First-principles data

Crystal; Symmetry; System; Functional; Remark; Result; experimental value
MnPS3; C2/m; 2D slab, layer count 2; rev-vdW-DF2; not the ground state; work function Φ 5.42 eV; MnPS3 (layered MPS3 structure, C2/m): work function = 5.45 eV (few layers, 13 layers, (001) face, ARPES secondary electron cutoff)
MoSeTe; R3m; 2D slab, layer count 3; rVV10; doubtful: the gap is so narrow that the bands may be crossed or inverted; computed bandgap 0.09 eV; -
AgLiCl2; R-3m; (10-10) surface, 5.4 Å film; DFT-PBEsol; -; conduction band minimum below the vacuum level 3.55 eV; -
HfTi3O8; Immm; Sn substituting for Ti (site 1 of 2), 1 in 9; HSE06+D3(BJ)-ATM; -; "computed widest gap in the density of states around E_F 3.603 eV; computed HOMO-LUMO energy gap ΔE_HL 3.603 eV"; -